| Formula | Space group | System | Functional | Remark | Result | experiment |
|---|---|---|---|---|---|---|
| As2AuCs3K2 | - | (11-20) slab, around 9 Å in thickness, indices relative to the ordered structure's axes, outermost Au exchanged for Cu | r²SCAN | - | calculated direct band gap 0.377 eV | - |
| Zr2N2S | P-3m1 | (11-20) surface, 3.6 Å film | HLE17 | - | calculated direct band gap 1.565 eV | - |
| AgPb2ClBr4 | C2/m | - | MS1 | - | calculated direct band gap 2.209 eV | - |
| tetragonal As2Ga2In3Sb3 | I-4m2 | (100) slab, 4.4 Å thick film | HISS | - | calculated direct band gap 1.166 eV | - |
| calcium chloride (CaCl2) | - | (101) slab, t ≈ 14 Å, outermost Cl atoms replaced with F | HSE | - | calculated direct band gap 5.937 eV | - |
| orthorhombic Ag2CaSe4Si | I222 | (100) slab, 10.6 Å thick film | HSE | doubtful: the cells may differ in a second way, such as a distortion that only some of them made, so their differences needn't come from the stated change | calculated direct band gap 1.314 eV | - |
| monoclinic Hf2S3Se | Pm | isolated sheet, 4 ML | HSE06+D3 | - | calculated direct band gap 1.663 eV | - |
| Pb2O3 | P21/c | (001) surface, 7.2 Å film | HISS | - | calculated direct band gap 2.382 eV | - |
| monoclinic Ga2SeTe | C2/m | isolated sheet, 2 ML | HSE12 | - | calculated direct band gap 2.158 eV; mh* (harmonic average over directions) 2.090 m_e | GaTe0.5Se0.5 (alloy, monoclinic, C2/m): band gap = 1.8 eV (nanostructure, photoluminescence) |
| monoclinic MoSSe3W | P21/m | - | r2SCAN+D3(BJ) | - | calculated direct band gap 1.449 eV | - |
| orthorhombic MgSb2Sr2 | Cmc21 | (100) slab, 9.5 Å thick film | HSE | - | calculated direct band gap 1.068 eV | - |
| trigonal LaO6PtSb | P312 | (11-20) slab, 7.9 Å thick film | HSE | - | calculated direct band gap 2.361 eV | - |
| Mg2STe | R3m | (11-20) surface, 12.8 Å film | HISS+SOC | - | calculated direct band gap 3.194 eV | - |
| geikielite (MgTiO3) | R-3 | - | HSE | - | calculated direct band gap 5.392 eV | band gap = 3.7 eV (geikielite) |
| trigonal CHf2N4 | P-3m1 | (10-11) slab, 5.7 Å thick film | vdW-DF-C09 | - | calculated direct band gap 2.791 eV | - |
| orthorhombic cadmium telluride (CdTe) | Pbca | - | GGA-PBEsol | - | calculated direct band gap 0.799 eV | CdTe (F-43m): band gap = 1.44 eV |
| hexagonal cesium magnesium bromide (CsMgBr3) | P63/mmc | - | HSE | - | calculated direct band gap 5.316 eV | - |
| AuCuRb2Te2 | - | (100) slab, around 8 Å in thickness, indices relative to the ordered structure's axes, outermost Rb exchanged for Tl | HISS | - | calculated direct band gap 1.129 eV | - |
| orthorhombic lead(IV) sulfide (PbS2) | Pnnm | - | evGW0@PBEsol | - | calculated direct band gap 1.486 eV | - |
| BiGaO3 | Pnma | - | GGA-PBEsol | - | calculated direct band gap 3.164 eV | - |
| orthorhombic In2STe2 | Imm2 | (100) slab, 4.4 Å thick film | EV93 | - | calculated direct band gap 1.951 eV | - |
| tetragonal lithium aluminate (LiAlO2) | I41/amd | - | GW (G0W0@r2SCAN) | - | calculated direct band gap 9.429 eV | - |
| Ga2Te5 | I4/m | - | N12-SX | - | calculated direct band gap 1.669 eV | Ga2Te5 (I4/m): smallest direct gap = 1.36 eV (film, optical absorption corrected for scattering) |
| orthorhombic KNa2P | Pmmn | (100) slab, 19.6 Å thick film | r²SCAN | - | calculated direct band gap 0.621 eV | - |
| KLiO | Cmce | - | HISS | - | calculated direct band gap 4.824 eV | - |
| trigonal AlO3Sn | P-31m | - | HSE | - | calculated direct band gap 3.536 eV | - |
| monoclinic aluminum thiophosphate (AlPS4) | C2/m | isolated sheet, 3 ML | r2SCAN+D4 | - | calculated direct band gap 2.626 eV | - |
| tetragonal CaGa2N4Si | I-42m | (100) slab, 12.3 Å thick film | HISS+SOC | - | calculated direct band gap 2.062 eV | - |
| monoclinic ClSbSe | C2/m | isolated sheet, 1L | HSE06+D3 | - | calculated direct band gap 2.056 eV | - |
| orthorhombic copper germanium sulfide (Cu2GeS3) | Cmc21 | (100) slab, 11.0 Å thick film | HSE | - | calculated direct band gap 1.993 eV | bulk Cu2GeS3 (Cc): band gap = 1.59 eV (exciton photoluminescence) |
| orthorhombic lithium zirconate (Li2ZrO3) | Cmmm | (010) slab, 9.5 Å thick film | HSE12s | - | calculated direct band gap 6.142 eV | bulk Li2ZrO3 (C2/c): smallest direct gap = 5.5 eV (powder, UV-vis diffuse reflectance) |
| ScAlN2 | - | (001) film, about 8 Å thick ({100} on the underlying cubic axes), with Ga for the outermost Sc | HSE12 | - | calculated direct band gap 2.936 eV | - |